Computed values

formula & space group & case & measured & functional & remark & result \\
\hline
C15b Ni$_4$MgCa (311) & - & - & - & DFT-r2SCAN & - & surface energy γ 1.47 J m⁻² \\
Zr2Co21B6 & Fm-3m & double counting: fixed, kelvin: 300 & - & r2SCAN+DMFT at 300 K with a fixed double counting & - & minimum of the magnetic-ion character at the VBM and at the CBM (DMFT, 0 if gapless or if the gap is set by a wide band) 0.00 % \\
sigma-Ni$_2$P$_2$O$_7$ & - & - & - & r2SCAN+DMFT at 600 K, paramagnetic & - & largest DMFT instantaneous on-site magnetic moment (z component) 1.93 Bohr magnetons; DMFT long-time local moment along one axis in the paramagnetic state, maximum over sites 1.90 Bohr magnetons; paramagnetic DFT+DMFT gap 6.98 eV \\
monoclinic Ti$_2$CuO$_5$ & C2/c & - & - & DFT (HSE06) & - & E$_g$ (HSE06 starting point for G₀W₀) 3.45 eV \\
hexagonal NbLiO$_2$ & P6$_3$/mmc & - & - & r2SCAN's bands and phonons, by Fröhlich's formula & - & Fröhlich polaron coupling constant for the carrier type with stronger coupling, using phonons from r2SCAN 1.4 \\
orthorhombic B4CuO7 & Cmcm, #63 & - & - & r2SCAN+U & - & D$_{calc}$ 4.07 g/cm³; ΔE vs. competing phases 22 meV atom⁻¹ \\
CsTe2S4 & P21/c & - & - & DFT-r2SCAN & - & magnetization M 0.00 Bohr magnetons per atom \\
MnP-type FeP & - & - & bulk modulus = 205 GPa (MnP-type orthorhombic, high-pressure diffraction) & DFT-r2SCAN & - & compression modulus 170 GPa \\
B20 CrGe & P213 & - & - & DFT-PBEsol & - & shear modulus μ 101 GPa; elastic modulus (E) 253 GPa \\
orthorhombic AlCoSi & Pnma & temperature: 1600 & - & PET-MAD, by classical dynamics at 300 K & - & α$_L$(300 K) from MD with a universal MLIP 10.7 ppm/°C \\
orthorhombic Al$_2$Sr$_3$Ge$_2$ & Immm & - & - & DFT-r2SCAN & - & D$_{calc}$ 3.87 g/cm³; ΔE vs. competing phases -55 meV atom⁻¹; E$_{coh}$ per atom 3.51 eV per atom; density of states at the Fermi level 0.27 per eV per atom \\
rhombohedral Mn$_3$C$_2$ (01$\bar{1}$2) & R$\bar{3}$c & - & - & DFT-r2SCAN & - & WF 4.14 eV \\
cubic ordered Ba$_{0.5}$Sr$_{1.5}$YOsO$_6$ & Pn$\bar{3}$ & - & - & DFT-r2SCAN & - & compression modulus 153 GPa \\
tetragonal Al$_2$CS & I$\bar{4}$2d & - & - & r2SCAN+rVV10 & - & cell volume per atom 15.1 Å³ per atom \\
Li5YO4 & P2/m & - & - & DFT-r2SCAN & - & compression modulus 98 GPa \\
cubic NbO & Pm$\bar{3}$m & - & superconducting temperature = 1.25 K (NaCl type, highest for the substance) & isotropic Eliashberg theory in r2SCAN & - & isotropic Eliashberg T$_c$ (r2SCAN) 2.4 K \\
trigonal GeSb$_2$Te$_4$ & - & - & density = 6.467 g/cm³ (stable, layered, calculated from lattice parameters) & r2SCAN+rVV10 & - & D$_{calc}$ 6.33 g/cm³; E$_{coh}$ per atom 2.91 eV per atom \\
tetragonal Si$_2$H$_2$S$_3$ & P$\bar{4}$2$_1$c & - & - & evGW0 from r2SCAN & - & minimum direct band gap (evGW0) 5.53 eV \\
rhombohedral WMn$_3$O$_6$ & R$\bar{3}$ & - & - & r2SCAN+U & the magnetic order is undecided & magnetization M 0.50 Bohr magnetons per atom \\
orthorhombic Ga$_3$AuCa$_4$ & Pmm2 & - & - & DFT-r2SCAN & - & D$_{calc}$ 4.57 g/cm³; ΔE vs. competing phases 25 meV atom⁻¹; E$_{coh}$ per atom 3.13 eV per atom; density of states at the Fermi level 0.60 per eV per atom \\
monoclinic RuZnLaSrO$_6$ & Pc & - & - & DFT-r2SCAN & - & cell volume per atom 12.4 Å³ per atom \\
hexagonal Sn$_2$GaCo$_3$ & P6/mmm & - & - & DFT-r2SCAN & - & D$_{calc}$ 8.23 g/cm³; ΔE vs. competing phases 75 meV atom⁻¹; E$_{coh}$ per atom 3.91 eV per atom; density of states at the Fermi level 0.39 per eV per atom \\
monoclinic LiBH$_3$ & C2/m & - & - & the RPA on a reaction (on r2SCAN's orbitals, with some energies from r2SCAN) & with the correction of another form of a product & energy required to liberate one H$_2$ molecule at the RPA level 0.46 eV per molecule \\
calcite-type FeBO3 & R-3c & - & - & r2SCAN+U & - & average potential for lithium uptake down to 1.5 V 2.14 V; specific capacity for lithium down to 1.5 V 701 mAh/g; volumetric change when discharged against lithium to a 1.5 V cut-off 60 %; proportion of total capacity available from complete Fe reduction 100 % \\